First-principles data

Y$_{3}$Sc$_{2}$Al$_{3}$O$_{12}$ garnet by vdW-DF-cx -> calculated least direct gap 4.46 eV; vs experiment: band gap = 6.0 eV (garnet, 298 K)
Ti$_{3}$O$_{5}$(OH)$_{2}$ (trititanic acid) in #12 by r²SCAN0 -> calculated least direct gap 6.07 eV; vs experiment: Ti3O5(OH)2 (layered trititanate, C2/m): band gap = 3.65 eV (nanostructure, UV-vis diffuse reflectance)
CaZn$_{2}$N$_{2}$ in #164 by rev-vdW-DF2 -> calculated least direct gap 0.76 eV; vs experiment: band gap = 1.9 eV (crystalline CaZn2N2, powder, 300 K, optical absorption)
Cs2In2(Te4O10)(TeO3)2 in P-1, on the r2SCAN structure by QSGW with the vertex -> calculated least direct gap 5.90 eV
alpha-Al2O3 in R-3c, on the r2SCAN structure by HSE06 hybrid DFT -> calculated least direct gap 8.10 eV; vs experiment: band gap = 8.7 eV (hR10, ceramic, >99% purity)
defect chalcopyrite mercury gallium selenide by HSEsol -> calculated least direct gap 1.85 eV; vs experiment: smallest direct gap = 1.95 eV (thiogallate, 300 K, optical)
orthorhombic perovskite samarium scandate by optB88-vdW (remark: 4f levels left out) -> calculated least direct gap 4.41 eV; vs experiment: SmScO3 (Pnma): optical gap = 5.55 eV (from extrapolating the direct absorption edge, at an unstated temperature, by spectroscopic ellipsometry, on a film)
Li$_{2}$ZnGe in #216 by HSE06 hybrid DFT -> calculated least direct gap 1.25 eV
Dy2O3 in Ia-3, on the r2SCAN structure by B3LYP (remark: 4f levels left out) -> calculated least direct gap 5.93 eV; vs experiment: band gap = 4.8 eV
FeOCl (ferric oxychloride) in #59 by DFT (PBE) -> calculated least direct gap 0.46 eV
CsCdInTe$_{3}$ in #15, on the r2SCAN+rVV10 structure by PBE0 -> calculated least direct gap 2.75 eV; vs experiment: band gap = 1.78 eV (direct)
sulvanite copper niobium selenide by HSE06 hybrid DFT -> calculated least direct gap 2.79 eV; vs experiment: smallest direct gap = 2.45 eV (powder, optical absorption)
6H-perovskite Ba$_{3}$MgSb$_{2}$O$_{9}$ by DFT (PBEsol) -> calculated least direct gap 3.01 eV
monoclinic TlGaSe2 in C2/c by HSE06, corrected for spin-orbit coupling -> calculated least direct gap 1.99 eV
RuSe2 in Pa-3 by DFT (PBEsol) -> calculated least direct gap 0.55 eV
rock salt rubidium chloride by r²SCAN0 -> calculated least direct gap 7.31 eV; vs experiment: band gap = 8.5 eV (rock salt, mostly low-temperature values)
K$_{2}$ZnSn$_{2}$Se$_{6}$ in #130, on the r2SCAN+rVV10 structure by PBE0 -> calculated least direct gap 3.24 eV
AgBiP$_{2}$S$_{6}$ in #2, on the r2SCAN+rVV10 structure by G0W0@HSE06 -> calculated least direct gap 2.47 eV; vs experiment: band gap = 1.7 eV (powder, 295 K, diffuse reflectance)
ZrTe3O8 in Ia-3 by r²SCAN, corrected for spin-orbit coupling -> calculated least direct gap 4.11 eV
Pb5Ge3O11 in P3 by DFT (PBE) -> calculated least direct gap 2.59 eV; vs experiment: band gap = 3.2 eV (single crystal, approximate)
CuMnO$_{2}$ in #12, on the r2SCAN+U structure by LC-ωPBE -> calculated least direct gap 7.58 eV
CsInTe2 in C2/c, on the r2SCAN+rVV10 structure by PBE0 -> calculated least direct gap 2.98 eV
orthorhombic YF3 in Pnma by PBE0 -> calculated least direct gap 10.88 eV
cubic spinel cadmium indate by optB86b-vdW -> calculated least direct gap 1.04 eV
braunite Mn$_{7}$SiO$_{12}$ by SCAN -> calculated least direct gap 0.54 eV
CsGeB$_{3}$O$_{7}$ in #33, on the r2SCAN structure by HISS -> calculated least direct gap 7.76 eV; vs experiment: band gap = 5.76 eV
tetragonal scheelite bismuth orthovanadate, on the r2SCAN structure by LAK -> calculated least direct gap 2.66 eV
AgAsSe$_{2}$ in #166, on the r2SCAN structure by B3LYP -> calculated least direct gap 1.55 eV; vs experiment: AgAsSe2 (rocksalt (B1), Fm-3m): band gap = 0.9 eV
Li2In2GeSe6 in Cc, on the r2SCAN+rVV10 structure by HSE06 with spin-orbit coupling -> calculated least direct gap 2.08 eV; vs experiment: band gap = 2.3 eV
K$_{2}$Mn(SO$_{4}$)$_{2}$·2H$_{2}$O in #2, on the r2SCAN+U structure by B3LYP -> calculated least direct gap 6.07 eV
GaCl$_{3}$ (gallium(III) chloride) in #12 by r2SCAN meta-GGA -> calculated least direct gap 4.83 eV
zircon-type terbium vanadate by HSEsol (remark: 4f levels left out) -> calculated least direct gap 4.58 eV